Within PBE, monoclinic V6C5 (C2/m) is found to have an atomic volume of 9.8 Å³ per atom. Experiment gives V6C5 (P3112) a volume of 9.79 Å³/atom (diffraction).
trigonal PbB2O3F2 (P-3) was studied in r²SCAN+rVV10, where its bulk elastic modulus equals 70 GPa.
monoclinic LaCuSe2 (P21/c) was studied in PBE, where its formation energy equals -1.33 eV per atom.
Within r²SCAN+rVV10, NaBiS2 (I41/amd) is found to have an atomic volume of 23.0 Å³ per atom.